First-principles data

Q: What does DFT (r2SCAN) give for orthorhombic Ta<sub>3</sub>Co<sub>2</sub>Si<sub>3</sub> (Cmcm, #63)?
A: The mean atomic volume is 13.6 A^3/atom.

Q: What does DFT (r2SCAN) give for OsTe2 (Pa-3)?
A: The B<sub>0</sub> is 139 GPa.

Task: estimate the DFT (r2SCAN) result for ScMnZn (P4122).
Answer: formation energy -0.29 eV per atom

Task: estimate the r2SCAN+rVV10 result for NaTh2Te6 (Immm).
Answer: mean atomic volume 33.8 A^3/atom

Experimentally, HgO (Imm2) has a volume of 16.13 Å³/atom (diffraction).
Q: What does r2SCAN+rVV10 give for trigonal HgO (P3<sub>1</sub>12, #151)?
A: The mean atomic volume is 16.8 A^3/atom.

Task: estimate the DFT (r2SCAN) result for BaThV2O8 (I-4m2).
Answer: r2SCAN electronic dielectric constant 3.91

Task: estimate the DFT (r2SCAN) result for rhombohedral CsSnH<sub>3</sub> (R3m, #160).
Answer: formation energy -0.12 eV per atom

Task: estimate the r2SCAN+rVV10 result for tetragonal NaLi<sub>2</sub>AlF<sub>6</sub> (P4<sub>2</sub>/n, #86).
Answer: ρ 3.09 g cm⁻³, ΔE vs. competing phases 5 meV atom⁻¹ and cohesive energy E<sub>c</sub> 4.82 eV per atom